CoFe<sub>3</sub>Mn(100) surface [Imm2], d<sub>slab</sub> = 4.8 Å
functional: MEAM (force field)
surface energy: 2.13 J/m²

GaI2 [C2], (100) surface, 8.2 Å film
functional: HSE12s
calculated smallest direct gap: 3.525 eV

ZnMg<sub>3</sub>Se<sub>4</sub> [P-43m], antimony atom occupying a selenium lattice site, sublattice concentration 1/16
functional: r²SCAN+D3(BJ)-ATM
remark: doubtful: it includes the strain energy of another functional's geometry
substitution energy: 3.57 eV

VPd5 [Cmmm]
functional: PET-OMat-S (machine-learned potential)
shear modulus (Hill average): 71.89 GPa
Young's modulus (Hill average): 189.4 GPa
Poisson's ratio (Hill average): 0.318
longitudinal speed of sound in a polycrystal: 4.979 km/s
transverse speed of sound in a polycrystal: 2.574 km/s
elastic Debye temperature: 348.9 K

Sn<sub>2</sub>Pb<sub>3</sub>SeTe<sub>4</sub>(100) surface [Imm2], d<sub>slab</sub> = 8.9 Å
functional: r²SCAN+rVV10
surface energy: 0.38 J/m²

Fe<sub>2</sub>TiSi [Fm-3m]
functional: HSE06
calculated band gap: 1.96 eV
experimental value: Fe2TiSi (full Heusler L2_1, Fm-3m): band gap 0.4 eV (film, 300 K, optical absorption)

Al<sub>4</sub>CuIr<sub>3</sub> [P4/mmm], neutral nitrogen interstitial, relative to the pure elements, supercell of 32 atoms
functional: PET-OMAD-S (machine-learned potential)
formation energy: 0.45 eV

Zn<sub>2</sub>Mg<sub>3</sub>(100) surface [Immm], d<sub>slab</sub> = 8.8 Å
functional: r²SCAN+D3(BJ)
work function: 4.08 eV

Mo<sub>2</sub>WTa(010) surface [Imm2], d<sub>slab</sub> = 9.0 Å
functional: HSE06
density of states within about 0.2 eV of the Fermi level: 0.549 states/eV per atom

Mo<sub>2</sub>CSi [P-6m2], neutral hydrogen interstitial, 36-atom simulation cell
functional: PBEsol
density of states within about 0.4 eV of the Fermi level: 0.450 states/eV per atom

Sc<sub>2</sub>CS(11-20) surface [P6<sub>3</sub>/mmc], d<sub>slab</sub> = 3.4 Å
functional: N12
ionization energy: 4.01 eV

CuLuAs<sub>2</sub> [P4/nmm], manganese atom occupying a copper lattice site, sublattice concentration 1/8
functional: SevenNet-0 (machine-learned potential)
substitution energy: -0.06 eV

CoRhLa<sub>6</sub> [R-3], ruthenium atom occupying a rhodium lattice site, sublattice concentration 1/4
functional: r²SCAN+rVV10
density of states within about 0.4 eV of the Fermi level: 1.065 states/eV per atom

Mo<sub>3</sub>W<sub>5</sub> [P4/mmm], neutral molybdenum vacancy (site 2 of 2), Mo-rich case, periodic cell with 32 atoms
functional: OFR2
remark: doubtful: it includes the strain energy of another functional's geometry
formation energy: 3.71 eV

MnCs<sub>2</sub>Br<sub>6</sub>, (111) slab, film thickness ~12 Å, plane indexed on the ordered lattice, Rb replacing the outermost Cs atoms
functional: PBEsol+DMFT
largest lasting moment of a d shell in the paramagnet: 3.375 μB
largest instantaneous moment of a d shell: 3.582 μB

SnCr<sub>2</sub>ZnO<sub>6</sub> [R3]
functional: TASK
largest spin moment on one atom: 3.080 μB